CNSOF₅ [P1̄, triclinic]
functional: r2SCAN+rVV10
atomic volume: 12.2 Å^3/atom
measured: volume 13.44 Å³/atom (diffraction)

B₂AsP [I4̄2d, tetragonal]
functional: DFT (r2SCAN)
atomic volume: 12.6 Å^3/atom

magnesium mercury sulfide MgHgS₂ [P4̄m2, tetragonal]
functional: DFT (r2SCAN)
atomic volume: 24.2 Å^3/atom

palladium silicide Pd₂Si [P6̄2m, hexagonal]
functional: DFT (r2SCAN)
atomic volume: 14.1 Å^3/atom
measured: volume 13.94 Å³/atom (diffraction)

LiSbSe₂ [I4₁/amd, tetragonal]
functional: r2SCAN+rVV10
atomic volume: 22.7 Å^3/atom

zinc-blende BeS [F-43m], no spin
functional: r2SCANh
atomic volume: 14.4 Å^3/atom

Pd₈Au₂Hg intermetallic [C2/m, monoclinic]
functional: DFT (r2SCAN)
atomic volume: 15.8 Å^3/atom

Sr8Cu8BrF31 [Cm]
functional: r2SCANh
atomic volume: 14.4 Å^3/atom

barium zirconium tantalum oxide Ba₈Zr₇TaO₂₄ [Pm3̄m, cubic]
functional: r2SCAN0
atomic volume: 14.5 Å^3/atom

TaPd₉Sn₂ intermetallic [P4/mmm, tetragonal]
functional: DFT (r2SCAN)
atomic volume: 15.8 Å^3/atom

copper mercury indium sulfide Cu₂HgIn₂S₅ [Cm, monoclinic]
functional: hybrid DFT (HSE06)
atomic volume: 22.4 Å^3/atom

ScHfRu₂ intermetallic [Fm3̄m, cubic]
functional: r2SCAN+rVV10
atomic volume: 16.3 Å^3/atom

Pm₂SeO₆ [P2₁/c, monoclinic]
functional: DFT (r2SCAN)
atomic volume: 13.0 Å^3/atom

Rh7Sn [Fm-3m]
functional: DFT (r2SCAN)
atomic volume: 14.4 Å^3/atom

barium titanium antimonide Ba₄TiSb₄ [P4̄3n, cubic]
functional: r2SCAN+rVV10
atomic volume: 40.2 Å^3/atom

Cu₂PS₄ [I4̄2m, tetragonal]
functional: DFT (r2SCAN)
atomic volume: 19.5 Å^3/atom

scandium lead carbide Sc₃PbC [Pm3̄m, cubic]
functional: DFT (r2SCAN)
atomic volume: 18.8 Å^3/atom

MoZn intermetallic [Fd3̄m, cubic]
functional: DFT (r2SCAN)
atomic volume: 14.5 Å^3/atom

LiMgIrAl [F-43m]
functional: DFT (r2SCAN)
atomic volume: 14.4 Å^3/atom

barium magnesium iridium oxide Ba₅MgIr₄O₁₈ [P1, triclinic]
functional: DFT (r2SCAN)
atomic volume: 15.0 Å^3/atom

AsS₂ [C2, monoclinic]
functional: optB86b-vdW
atomic volume: 22.5 Å^3/atom

potassium ruthenium oxide K₂RuO₄ [Pnma, orthorhombic]
functional: DFT (r2SCAN)
atomic volume: 17.9 Å^3/atom

K₂B₄O₅(OH)₄·H₂O [P1̄, triclinic]
functional: DFT (r2SCAN)
atomic volume: 10.2 Å^3/atom
measured: volume 10.28 Å³/atom (296 K, diffraction)

1T-NbS₂ [P3̄m1, trigonal]
functional: r2SCAN+rVV10
atomic volume: 19.4 Å^3/atom